Calculated properties

At the LAK level, trigonal Ge2InO5Sb (No. 156) shows a DOS near E_F (about ±0.2 eV) of 0.291 states/eV per atom.

According to r²SCAN+rVV10, VRuSi (F-43m) has a DOS near E_F (about ±0.2 eV) of 1.423 states/eV per atom and an average Fermi velocity of 2.412 10⁵ m/s.

According to revPBE, orthorhombic ordered PdGe0.5Si0.5 (No. 26) has a DOS near E_F (about ±0.2 eV) of 0.282 states/eV per atom.

According to DFT-r2SCAN, NiAl7 (Cmmm) (-3% uniaxial strain along [100]) has a DOS near E_F (about ±0.2 eV) of 0.376 states/eV per atom.

At the DFT-r2SCAN level, cubic iron (No. 225) (remark: doubtful) shows a DOS near E_F (about ±0.2 eV) of 1.567 states/eV per atom, an average Fermi velocity of 3.830 10⁵ m/s, a polycrystalline shear modulus in the Voigt-Reuss-Hill approximation of 190.1 GPa, a VRH Young's modulus of 475.7 GPa, a stiffness matrix element C11 of 463.0 GPa and a stiffness matrix element C12 of 246.4 GPa. In experiments on Fe (bcc, Im-3m), the shear modulus is 81.6 GPa and the Young's modulus is 211.4 GPa.

According to optB88-vdW, trigonal SeTe3VW (No. 156) ((0001)-plane biaxial strain: +2.4%, cell clamped out of plane) has a DOS near E_F (about ±0.2 eV) of 0.142 states/eV per atom, a near-E_F spin polarization of -45.69 % and a maximum spin magnetic moment on a single atom of 1.045 Bohr magnetons.

According to DFT-PBEsol, orthorhombic Co2IrNi (No. 25) has a DOS near E_F (about ±0.2 eV) of 1.033 states/eV per atom, an average Fermi velocity of 2.652 10⁵ m/s, a near-E_F spin polarization of -33.53 % and a maximum spin magnetic moment on a single atom of 1.935 Bohr magnetons.

At the DFT-PBEsol level, trigonal AuIn2Sb3 (No. 164) shows a DOS near E_F (about ±0.2 eV) of 0.539 states/eV per atom.

At the DFT (LDA) level, Co (Fm-3m) shows a DOS near E_F (about ±0.2 eV) of 1.197 states/eV per atom, an average Fermi velocity of 3.590 10⁵ m/s, a near-E_F spin polarization of -67.20 % and a maximum spin magnetic moment on a single atom of 1.618 Bohr magnetons. In the lab, Co (cubic close-packed (fcc), nanocrystalline, Fm-3m) shows an ordered moment of 1.8 μB (film, 21.6 nm, for Co, 300 K, SQUID magnetometry).

At the DFT-PBE level, cubic niobium phosphide (No. 225) shows a DOS near E_F (about ±0.2 eV) of 0.721 states/eV per atom and an average Fermi velocity of 6.902 10⁵ m/s.

According to DFT-PBE, tetragonal O4TiV (No. 119) (F222 before optimization) has a DOS near E_F (about ±0.2 eV) of 0.549 states/eV per atom, a near-E_F spin polarization of 95.46 %, a maximum spin magnetic moment on a single atom of 0.977 Bohr magnetons and an energy relative to the I-4m2 phase of 0.00 meV per atom.

At the PBE+rVV10L level, orthorhombic CrHfN3Zr (No. 44) (at 6 GPa) (remark: doubtful) shows a DOS near E_F (about ±0.2 eV) of 0.418 states/eV per atom.